Computed values

MnRuIr<sub>3</sub> [C2/m, No. 12], Ir-193 Mossbauer data
functional: r²SCAN
mean isomer shift δ with respect to metallic iridium: 0.56 mm/s

Sc<sub>2</sub>Mg<sub>2</sub>Cu<sub>2</sub>AgZn [P-4m2, No. 115]
functional: r²SCAN
magnitude of e²qQ/h at the Mg site: 0.448 MHz
frequency of the uppermost Mg NQR line: 0.119 MHz
electric field gradient (EFG) V<sub>zz</sub> at silver nuclei: -0.03 ×10²¹ V/m²
electric field gradient (EFG) V<sub>zz</sub> at zinc nuclei: -0.02 ×10²¹ V/m²

hexagonal close-packed Os
functional: r²SCAN
11 component of the elastic stiffness tensor in Voigt notation: 786 GPa
12 component of the elastic stiffness tensor in Voigt notation: 240 GPa
13 component of the elastic stiffness tensor in Voigt notation: 235 GPa
33 component of the elastic stiffness tensor in Voigt notation: 889 GPa
44 component of the elastic stiffness tensor in Voigt notation: 274 GPa
experiment: C11 749.5 GPa (single crystal, 300 K), C12 229.9 GPa (single crystal, 300 K), C13 217.8 GPa (single crystal, 300 K), C33 819.9 GPa (single crystal, 300 K), C44 259.2 GPa (single crystal, 300 K)

Rb<sub>3</sub>Ac<sub>2</sub>InO<sub>6</sub> [C2/m, No. 12]
functional: r²SCAN
formation energy from the elements: -2.3 eV per atom

α-Sr<sub>2</sub>CrO<sub>4</sub> [I4/mmm, No. 139]
functional: r2SCAN+U
mean Bader charge on strontium atoms: 1.59 e
mean Bader charge on chromium atoms: 2.06 e
mean Bader charge on oxygen atoms: -1.31 e

FeCuGe<sub>4</sub> [I4/mcm, No. 140]
functional: r²SCAN
mean atoms-in-molecules (AIM) basin volume for Fe: 11.3 Å³
mean atoms-in-molecules (AIM) basin volume for Cu: 12.4 Å³
mean atoms-in-molecules (AIM) basin volume for Ge: 16.3 Å³

Na3Li3Cr2F12 [Ia-3d]
functional: r2SCAN+U
electric field gradient (EFG) V<sub>zz</sub> at fluorine nuclei: 7.50 ×10²¹ V/m²
asymmetry parameter of the electric field gradient at F: 0.11

La<sub>2</sub>AgZn [Pmm2, No. 25]
functional: r²SCAN
number of 3d electrons per zinc atom in filled states: 9.9
DOS-weighted average of E − E<sub>F</sub> over occupied Zn 3d states: -7.16 eV

SrMg<sub>3</sub>Zn<sub>2</sub> [C2/m, No. 12]
functional: r²SCAN
interband ε<sub>2</sub> at 3 eV: 6.5
interband ε<sub>2</sub> at 5 eV: 1.9

Y<sub>3</sub>Co<sub>2</sub>B<sub>2</sub>N<sub>3</sub> [I4/mmm, No. 139]
functional: r²SCAN
avg. Im ε<sub>inter</sub> for λ from 800 to 2500 nm: 15

Y<sub>2</sub>Pd<sub>4</sub>Ga<sub>3</sub>Al [P-4m2, No. 115]
functional: r²SCAN
volume: 18 Å³/atom

RhV<sub>2</sub>Te<sub>6</sub> [C2/m, No. 12]
functional: r2SCAN+rVV10
D(E<sub>F</sub>): 0.24 per eV per atom